DD-RSH-CAM gives C6H2F4O2 [#14] ((010) in-plane biaxial strain of +2%) a computed direct band gap of 6.647 eV.
GW (G₀W₀@PBE) predicts that Mg4S2SeTe [#156] ((0001) in-plane biaxial strain of +2%) has a computed direct band gap of 2.930 eV.
HISS predicts that pyrochlore-type La2Zr2O7 (+2% (001) biaxial strain, out-of-plane dimension fixed) has a computed direct band gap of 6.401 eV.
sX-LDA gives C4H5N3O2 [#1] (under 4 GPa) a computed direct band gap of 2.529 eV.
DFT-HSE06 gives NaAlAg2Cl6 [R3] (at 6 GPa) a computed direct band gap of 4.865 eV and a hole eff. mass (directional harmonic avg.) of 2.523 m_0.
PBE0 gives Sr3SiSe [#74] a computed direct band gap of 1.569 eV.
rVV10 predicts that Ar [R-3m] (at 2 GPa) has a computed direct band gap of 8.647 eV. In the lab, Ar (fcc, Fm-3m) at ambient pressure shows a band gap of 14.19 eV.
AM05 predicts that zircon-type ScVO4 [I41/amd] (+1% biaxial strain in the (001) plane) has a computed direct band gap of 2.664 eV. In the lab, unstrained ScVO4 (I41/amd) shows an optical gap of 3.49 eV (77 K, lowest band of the luminescence excitation spectrum).